Simulation summary

W$_2$RuAg [Cmmm] | SOGGA11 | theoretical band gap 0.00 eV
Fe$_3$GaZn$_2$ [P6/mmm] | DFT-PBEsol (remark: not the ground state) | formation energy 0.12 eV/atom
monoclinic HfO$_2$ [P2$_1$/c] | DFT-r2SCAN | one-third of the trace of the high-frequency dielectric tensor 4.541 | isotropically averaged refractive index n(λ → ∞) 2.131; vs measured: HfO2 (monoclinic, P21/c): refractive index 1.88 (film, at 630 nm, sputtered 120 min, 410 nm thick, spectrophotometry); HfO2 (phase not stated): electronic permittivity 4 (refractive index squared)
NaLa$_2$FeO$_6$ [R$\bar{3}$] | DFT-PBEsol (remark: without LO-TO splitting) | highest-frequency Γ mode without LO–TO splitting 680 cm⁻¹
TaTi2Al4 [I4/mmm] | optB88-vdW | electronic density of states near the Fermi level (within about 0.2 eV) 0.577 states/eV per atom
monoclinic SrC$_2$ | DFT-PBEsol (remark: without LO-TO splitting) | highest-frequency Γ mode without LO–TO splitting 1874 cm⁻¹; vs measured: SrC2 (I4/mmm): highest zone-centre phonon 1850 cm⁻¹ (powder)
K$_2$InF$_5$ [P4/mmm] | SG4 | theoretical band gap 4.81 eV
Li$_2$InGaTe$_4$ [I$\bar{4}$2m] | DFT-r2SCAN | theoretical band gap 1.19 eV
Pb2SeTe [P4/nmm], +1.6% biaxial strain in the (001) plane | DFT-PBEsol | atomic volume 31.9 Å^3/atom
cinnabar (HgS) [P3$_2$21], -0.8% equibiaxial strain in (11$\bar{2}$0) | r²SCAN+D3(BJ) | atomic volume 23.8 Å^3/atom; vs measured: unstrained HgS (P3221): volume 23.55 Å³/atom (diffraction)
Ga$_2$Al$_2$N$_3$As [Cm] | PET-OMat-S (machine-learned potential) | atomic volume 13.9 Å^3/atom
MoP [Fm-3m] | RPA@r²SCAN | formation energy 0.00 eV/atom